First-principles data

* Ga2PAs [P3m1], P3m1 order with 17% unlike pairs: GW (G0W0 from PBE) calculated VBM–CBM gap 1.7 eV [lab value: Ga2PAs (alloy, F-43m): band gap = 2.0 eV (300 K)]
* HfSeTe [No. 156], +3% axial strain in the [11-20] direction: optB88-vdW density of electronic states g(E) within roughly 0.2 eV on either side of the Fermi level 0.176 states/eV per atom
* α-Cr2O3, (0001) plane strained biaxially by -3%: DFT (PBEsol) largest local magnetic moment (spin contribution) 2.330 Bohr magnetons, strain energy Es 13.10 meV per atom, mean in-plane stress (negative in compression) -7.252 GPa [lab value: unstrained Cr2O3 (corundum, R-3c): ordered moment = 2.8 μB (for Cr, neutron diffraction)]
* Ru4Cu3Al3 [No. 12], (001) plane strained biaxially by +3%: DFT (PBEsol) calculated VBM–CBM gap 0.0 eV
* monoclinic Ga2S3: DFT (PBE) calculated direct band gap 1.823 eV [lab value: band gap = 3.2 eV]
* MgZn2O3 [No. 8], (100) plane strained biaxially by +2.4%: DFT-LDA mh* (harmonic average over directions) 0.679 mₑ
* ordered W0.5Mo0.5S2 [No. 6]: r2SCAN+rVV10 (remark: doubtful: it includes the strain energy of another functional's geometry) formation energy per atom -1.0 eV/atom
* anatase HfO2, (001) plane strained biaxially by +0.5%: DFT (PBEsol) (remark: without LO-TO splitting) ω_max(Γ) 644 cm⁻¹ [lab value: unstrained HfO2 (monoclinic, P21/c): highest zone-centre phonon = 774 cm⁻¹ (highest Raman-active mode, Raman spectroscopy)]
* HgZn5Te6 [No. 8]: DFT-LDA conduction-band effective mass 0.06 mₑ
* Cs4AgInH8 [No. 65]: DFT (PBE) formation energy per atom 0.1 eV/atom
* ordered Ba0.5Sr0.5TiO3 [No. 123]: rigid-ion Morse (force field) atomic volume 12 Å3/atom
* ordered Ge0.75Si0.25 [No. 186], (0001) plane strained biaxially by -2.4%: revTPSS atomic volume 21 Å3/atom
* In3GaAl2P6 [No. 156], +3.38% shear deformation between [11-20] and [0001]: DFT (PBEsol) calculated VBM–CBM gap 0.8 eV
* LiSbF6 [No. 148]: DFT (PBEsol) conduction-band effective mass 1.03 mₑ
* MnFeCo3Ni3 [No. 99], +1% axial strain in the [110] direction: DFT (PBEsol) magnetic moment per atom 1.4 μB/atom
* Hg6SeTe5 [P3m1]: DFT (PBEsol) cell parameter a 4.567 Å, lattice parameter c 22.35 Å, volumetric mass density 7.899 g cm⁻³, average nearest-neighbor distance ⟨dNN⟩ 2.780 Å, shortest bond length from Hg to its first coordination sphere 2.665 Å, longest Hg–neighbour distance in the first coordination sphere 2.833 Å
* Cu2GaAlO4 [P-3m1]: DFT (PBEsol) softest optical mode frequency at q = 0 (negative if unstable) 61.22 cm⁻¹, mean electronic dielectric constant ε∞ 5.787, static refractive index n(0) averaged over directions 2.406, refractive index difference ne − no -0.319
* ZrPtSe4, sheet: DFT (PBEsol) ionization energy 5.0 eV
* SrAgAs [P63/mmc], +2.4% uniaxial strain along [1-100]: MACE-MPA-0 (machine-learned potential) strain energy Es 3.962 meV per atom, uniaxial tensile stress (negative in compression) 2.024 GPa
* HfZrO4 [P-4m2]: r2SCAN+rVV10 calculated direct band gap 4.926 eV
* Ru2CoNiSi8 [R3m], at 12 GPa: DFT (PBEsol) density of electronic states g(E) within roughly 0.4 eV on either side of the Fermi level 0.324 states/eV per atom
* CdGeN2 [No. 156], (10-10) plane strained biaxially by +3%: rSCAN (remark: doubtful: it includes the strain energy of another functional's geometry) strain energy Es 17.21 meV per atom
* GaAl2P2As [No. 44]: r2SCAN meta-GGA mh* (harmonic average over directions) 0.287 mₑ
* MoTe2, ultrathin sheet, biaxially strained in plane by +1.5%: DFT (PBEsol) average nearest-neighbor distance ⟨dNN⟩ 2.717 Å, vertical height h between the lowest and highest atoms 4.065 Å, shortest bond length from Te to its first coordination sphere 2.676 Å, longest Te–neighbour distance in the first coordination sphere 2.823 Å